DFT results

aluminum tetraoxycarbide in Cmc2₁, no. 36, +1% [010] uniaxial strain by DFT-PBEsol => ε(0) 6.3
HfZnN₂ in I4̄2d, no. 122 by DFT-PBEsol => ε(0) 11.9
rhombohedral barium titanate in R3m, no. 160, +2.25% strain along [112̄0], no Poisson relaxation by DFT-PBEsol => ε(0) 48.3; vs measured: unstrained BaTiO3 (trigonal perovskite, R3m): static permittivity = 500 (173 to 203 K, approximate, below 100 MHz)
VAg₃Se₄ in P4̄3m, no. 215 by DFT-PBEsol (remark: doubtful) => ε(0) 7.7
Zn2SiGePAs3 in P1 by DFT-r2SCAN => ε(0) 13.2
InLiCs₂Cl₆ in Fm3̄m, no. 225, at 1 GPa by DFT-PBEsol => ε(0) 10.0
In₂MgS₂Te₂ in C2, no. 5 by DFT-r2SCAN => ε(0) 9.4
CaLaZnNbO6 in P1 by DFT-r2SCAN => ε(0) 61.2
ordered Sr₀.₂Ca₀.₈O in C2/m, no. 12, under biaxial strain of -1.6% in the (001) plane by DFT-PBEsol => ε(0) 16.8
α-cadmium diphosphide by DFT-r2SCAN => ε(0) 10.6
AlLaLi₂O₄ in I4̄2m, no. 121, +2.4% equibiaxial strain in (110), other strain components zero by DFT-r2SCAN => ε(0) 16.0
AlPS₂Se₂ in C2, no. 5 by r2SCAN+D3(BJ) => ε(0) 7.7
ordered Mg₀.₁₂₅Zn₀.₈₇₅O in P3m1, no. 156, +3% equibiaxial strain in (0001), other strain components zero by DFT-PBEsol (remark: doubtful) => ε(0) 10.9
Ga₃InS₂Se₄ in Cm, no. 8 by DFT-PBEsol => ε(0) 8.6
TcKRb₂O₄ in I4̄, no. 82 by DFT-PBEsol (remark: doubtful) => ε(0) 9.2
PdRb₂Se₂ in Immm, no. 71 by DFT-PBEsol => ε(0) 10.0
Al3P2As in Pmn21 by DFT-PBEsol (remark: doubtful) => ε(0) 10.9
InNaLi₂Cl₆ in R3, no. 146, in the Li₂AgInCl₆ lattice by DFT-PBEsol => ε(0) 8.2
Cu₂Cs₂SSe in Amm2, no. 38 by r2SCAN+D3(BJ)-ATM => ε(0) 6.9
ThNa₂Rb₂O₄ in C2/m, no. 12 by DFT-PBEsol => ε(0) 9.9
CdZn₂BeTe₄ in P4̄2m, no. 111 by DFT-r2SCAN => ε(0) 10.2
Zn₃HgS₃Se in P3m1, no. 156 by DFT-PBEsol (remark: doubtful) => ε(0) 11.6
Ti₂In₂O₇ in C2/m, no. 12 by DFT-r2SCAN => ε(0) 13.2
tetragonal strontium tungstate, +1.6% strain along [110], no Poisson relaxation by DFT-r2SCAN => ε(0) 8.8; vs measured: unstrained SrWO4 (I41/a): static permittivity = 7.9 (ceramic, microwave frequency)
Ca₂PAt in R3̄m, no. 166 by DFT-r2SCAN => ε(0) 11.8
AgNa₂PO₄ in I4̄2m, no. 121 by DFT-r2SCAN => ε(0) 5.7
LuBrI₂ in P2₁/m, no. 11, in the LaBrI₂ lattice by r2SCAN+D3(BJ) => ε(0) 18.3
3C-aluminum nitride by DFT-PBEsol => ε(0) 8.6; vs measured: AlN (F-43m): static permittivity = 8.07 (film, from the ellipsometric dielectric function)
Ba₄SiGeS₄Se₄ in Pm, no. 6, -1.5% [010] uniaxial strain by DFT-PBEsol => ε(0) 11.9
AlScIn2N4 in Cm by DFT-PBEsol => ε(0) 43.5
PtK₂S₂ in Immm, no. 71 by DFT-PBEsol => ε(0) 9.3
BiCdLiF₆ in P3, no. 143 by DFT-r2SCAN (remark: doubtful: two programs disagree under PBEsol) => ε(0) 27.1